DFT results

| crystal | symmetry | case | observed | theory | remark | result |
|---|---|---|---|---|---|---|
| Zn6S2Se3Te | Pm, #6 | - | - | PET-MAD-S 1.6 (machine-learned potential) | - | energy of formation -0.8 eV per atom |
| C22H15Cl2O6P | P1, #1 | - | - | PBEsol+D3(BJ) | doubtful | hole mass (harmonic mean over directions) 3.735 m_e |
| Pb2MgSe3 | Immm, #71 | +3% biaxial strain parallel to (001), zero out-of-plane strain | - | EV93 | - | calculated band gap 1.2 eV |
| TlRbLa2O4 | P-6m2, #187 | - | - | DFT (r2SCAN) | - | shear modulus (Hill average) 28.46 GPa; Young's modulus (Hill average) 75.81 GPa; elastic constant C11 152.5 GPa; elastic constant C12 72.79 GPa; elastic constant C13 38.00 GPa |
| V3WTi2C6 | P-3m1 | - | - | DFT (r2SCAN) | - | volume 10 Å³ per atom |
| C6H11F6N2P | P21/c, #14 | - | - | HSE06+D3(BJ) | - | calculated band gap 6.2 eV |
| BaSbO3 | C2/m | +0.75% uniaxial strain along [001] | unstrained BaSbO3 (breathing-distorted cubic perovskite, Fm-3m): smallest direct gap = 2.54 eV (powder, 300 K, diffuse reflectance spectroscopy) | hybrid DFT (HSE06) | - | calculated smallest direct gap 2.726 eV; energy relative to the unstrained cell 0.402 meV/atom; uniaxial stress, positive in tension 1.268 GPa |
| C7H11NO5 | P-1, #2 | under uniaxial strain of +2% in the [010] direction | unstrained C7H11NO5 (P-1): volume = 9.05 Å³/atom (295 K, diffraction) | r2SCAN+D3(BJ) | - | volume 9 Å³ per atom |
| TiVPtTe6 | Cm, #8 | - | - | r2SCAN+D3(BJ) | - | net moment 0.2 μB per atom |
| CdHgSe2 | P4/mmm, #123 | - | - | DFT (PBEsol) | - | volume 23 Å³ per atom |
| iron disilicide | Cmce, #64 | -2% biaxial strain parallel to (010) | unstrained FeSi2 (β, Cmce): smallest direct gap = 0.84 eV (298 K, optical measurements) | GLLB-SC | - | calculated smallest direct gap 1.381 eV |
| La2CCl2 | P-3m1 | - | - | rVV10 | - | hole mass (harmonic mean over directions) 2.075 m_e; shear modulus (Hill average) 18.67 GPa; Young's modulus (Hill average) 47.93 GPa; elastic constant C11 91.92 GPa; elastic constant C12 37.54 GPa |
| Nb6AlGa | Amm2 | - | - | DFT (r2SCAN) | - | reflectance at 589 nm 58.49 %; refractive index at 589 nm 3.571; extinction coefficient at 589 nm 3.677; refractive index at 193 nm 1.461; extinction coefficient at 193 nm 2.318 |
| Ba4SnGe3O12 | P1, #1 | +1% biaxial strain parallel to (001) | - | DFT (r2SCAN) | - | volume 18 Å³ per atom |
| Sb4SSeTe4 | - | two-dimensional crystal | - | HSE06@PBE | - | calculated band gap 1.2 eV |
| InGa3Sb2As2 | P3m1, #156 | - | - | DFT (PBEsol) | - | energy of formation -0.1 eV per atom |
| Y4SeS2 | R-3m, #166 | - | - | DFT (LDA) | - | density of states within about 0.2 eV of the Fermi level 0.547 states/eV per atom; shear modulus (Hill average) 41.78 GPa; Young's modulus (Hill average) 107.9 GPa; elastic constant C11 150.6 GPa; elastic constant C12 37.73 GPa; elastic constant C13 65.32 GPa |
| KCd2Hg2As3 | R-3m, #166 | - | - | rSCAN | - | calculated band gap 0.0 eV |
| ScB3N4 | Cm | - | - | rev-vdW-DF2 | doubtful: the gap is so narrow that the bands may be inverted | hole mass (harmonic mean over directions) 0.477 m_e |
| SrLaPSe | R3m, #160 | - | - | DFT (PBEsol) | doubtful | static permittivity 20 |
| Ni3Sn4 | C2/m, #12 | under uniaxial strain of -3.6% in the [100] direction | unstrained Ni3Sn4 (C2/m): band gap = 0 eV (metallic, no gap) | DFT (r2SCAN) | - | calculated band gap 0.0 eV |
| MnPt4Zn | P4/mmm, #123 | - | - | DFT (PBEsol) | not the ground state | transverse speed of sound in a polycrystal 2.071 km/s; elastic Debye temperature 285.1 K |
| Ta3Ir2 | P4/mmm, #123 | - | - | DFT (r2SCAN) | - | density 18.72 g/cm³; mean distance to the nearest neighbour 2.793 Å; lattice constant a 2.885 Å; lattice constant c 19.77 Å; mean distance from the Ta site to its first shell of neighbours 2.903 Å |
| Ba2CaMnO6 | Fm-3m, #225 | - | - | CHGNet 0.3.0 (machine-learned potential) | without LO-TO splitting | top optical phonon 558 cm⁻¹ |